With PBEsol+DMFT at 600 K with a fixed double counting, paramagnetic, we obtain for GaCoMn₂ (R3̄m) (double counting: fixed, kelvin: 600) a paramagnet's gap by DMFT of 0.0 eV, a paramagnet's largest lasting local moment along one axis by DMFT of 3.2 μB and a largest instantaneous local moment along one axis by DMFT of 3.44 μB. When GaCoMn2 (F-43m) is measured, the band gap is 0 eV (metallic, no gap).